Calculated properties

DFT (PBE) predicts that a (110) slab of molybdenum (ca. 9 Å thick, outermost molybdenum exchanged for tungsten) has a work function Φ of 4.83 eV.

DFT (PBEsol) gives a (001) film of Ni (about 9 Å thick, with Fe for the outermost Ni) a work function Φ of 4.81 eV.

Measurements on the (0001) surface of Co (P63/mmc) find a work function of 5.1 eV (hcp, (0001) face, 300 K, photoemission). DFT (PBEsol) gives the (0001) face of alpha-cobalt (slab thickness = 6.0 Å) a work function Φ of 4.95 eV.

optB88-vdW gives a 2D form of AgSb2AlSe5 in P3m1 (N = 2 layers) (remark: doubtful) a work function Φ of 4.07 eV.

Experiment gives CoSi2 (Fm-3m) a work function of 4.4 eV (approximate mid-value of reported values). DFT (LDA) predicts that the (110) face of CaF2-type cobalt disilicide (slab thickness = 5.6 Å) has a work function Φ of 5.10 eV.

DFT (LDA) gives a 2D form of 1T-titanium diselenide in P-3m1 (N = 4 layers) a work function Φ of 5.62 eV.

DFT (PBEsol) predicts that the (10-10) surface of NiAs-type NiBi in P63/mmc (10.7 Å film) has a work function Φ of 4.20 eV.

DFT (PBE) predicts that the (110) face of Ni2BaAs2 in C2/m (slab thickness = 11.8 Å) has a work function Φ of 4.12 eV.

DFT (PBE) predicts that the (010) face of Al6WTi in C2/m (slab thickness = 7.6 Å) has a work function Φ of 4.38 eV.

WC gives a 2D form of Zr2S2SeTe in Pm (N = 2 layers) (remark: doubtful) a work function Φ of 4.98 eV.

DFT (PBEsol) gives a 2D form of PtHfSe2Te2 (remark: doubtful) a work function Φ of 4.36 eV.

DFT (PBE) gives the (110) face of half-Heusler SnAuSc (slab thickness = 6.9 Å) a work function Φ of 4.26 eV.

DFT (PBE) gives the (010) face of Pd2SiGe in Pmc21 (slab thickness = 18.5 Å) a work function Φ of 4.29 eV.

DFT (PBEsol) gives the (0001) surface of Cu3Sn in P63/mmc (8.5 Å film) a work function Φ of 4.54 eV.

DFT (LDA) gives a 2D form of NbFeSe4 in Cm (number of layers: 1) a work function Φ of 4.97 eV.

DFT (PBE) predicts that the (100) surface of Si3C2Ge in I-4m2 (4.9 Å film) has a work function Φ of 5.04 eV.

vdW-DF-cx predicts that the (100) face of IrNiSi2 in Pmn21 (slab thickness = 3.4 Å) has a work function Φ of 4.67 eV.

DFT (PBEsol) predicts that a (111) slab of FeNi3 (approximately 8 Å thick) has a work function Φ of 5.18 eV.

In the lab, NiSi (Pnma) shows a work function of 4.82 eV. DFT (PBEsol) predicts that the (010) surface of NiSi in Pmmn (4.9 Å film) has a work function Φ of 4.71 eV.

PBE+D3(BJ) gives a 2D form of VHfS4 in P2/m (number of layers: 1) a work function Φ of 5.81 eV.

DFT (PBEsol) predicts that a (100) slab of germanium monotelluride (ca. 12 Å thick, outermost germanium exchanged for lead) has a work function Φ of 5.27 eV.

RPBE gives the (111) face of Rh3Hf in Pm-3m (slab thickness = 9.1 Å) a work function Φ of 4.53 eV.

DFT (LDA) gives the (010) face of TiZrSi2 in Pmc21 (slab thickness = 10.3 Å) a work function Φ of 3.67 eV.

r²SCAN+rVV10 predicts that the (010) face of HfTi2CN2 in Immm (slab thickness = 8.8 Å) has a work function Φ of 2.93 eV.

DFT (PBE) gives the (110) face of B2 YMg in Pm-3m (slab thickness = 8.1 Å) a work function Φ of 3.56 eV.

DFT (PBE) gives the (11-20) face of NiFeTe2 in P-3m1 (slab thickness = 5.8 Å) (remark: doubtful) a work function Φ of 4.43 eV.

DFT (PBEsol) gives the (0001) surface of Pt2Ga3 in P-3m1 (5.3 Å film) a work function Φ of 4.64 eV.

DFT (r2SCAN) gives Mn substituting for Ga in a sheet of NiGa2S4 (1 in 8) (remark: not the ground state; doubtful) a work function Φ of 5.80 eV.

DFT (PBE) predicts that the (10-10) face of NiCo2Si6 in P-3m1 (slab thickness = 13.1 Å) has a work function Φ of 4.84 eV.

DFT (LDA) gives the (101) face of θ-CuAl2 in I4/mcm (slab thickness = 7.5 Å) a work function Φ of 4.63 eV.

Experiment gives As (R-3m) a work function of 3.7 eV. PBE+D3(BJ) gives a 2D form of black arsenic (N = 3 layers) a work function Φ of 4.16 eV.

DFT (PBEsol) predicts that the (110) face of MoWTa in I4mm (slab thickness = 11.2 Å) has a work function Φ of 4.71 eV.